C8H6N6NiZn (C2/c): theory against experiment

Volume
- calculated, r2SCAN+rVV10: 12.92 Å³/atom
- experiment: 13.96 Å³/atom (291 K, diffraction)